Computed values

| Compound | Symmetry | Method | Remark | Result | lab value |
|---|---|---|---|---|---|
| C₄HfSiTa₂ | P3m1 | r²SCAN+rVV10 | doubtful: it includes the strain energy of another functional's geometry | ΔEf -0.16 eV per atom | - |
| Hf2Co2Ag | P4/mbm | r2SCAN | - | volume per atom 15.8 Å³/atom | - |
| NiV₇ | I4/mmm | MACE-MPA-0 (machine-learned potential) | - | elastic stiffness c44 47.64 GPa; Hill-averaged Poisson ratio 0.380; polycrystalline longitudinal elastic wave velocity vl 6.331 km/s; polycrystalline shear wave velocity 2.783 km/s; Debye temperature from elastic wave velocities 397.4 K | - |
| Mg3Zn2S2Te3 | Imm2 | LDA | - | ΔEf -0.82 eV per atom | - |
| PbS₇SeZn₇ | P3m1 | SCAN | doubtful: it includes the strain energy of another functional's geometry | ΔEf -0.84 eV per atom | - |
| AlTa₅W₄ | P4/mmm | rVV10 | doubtful: it includes the strain energy of another functional's geometry | ΔEf -0.10 eV per atom | - |
| CaH2 | Fm-3m | r2SCAN | - | volume per atom 13.3 Å³/atom | CaH2 (Pnma): volume 12.25 Å³/atom (150 K, diffraction) |
| MgO₅V₂ | Cmcm | r2SCAN | - | volume per atom 12.6 Å³/atom | - |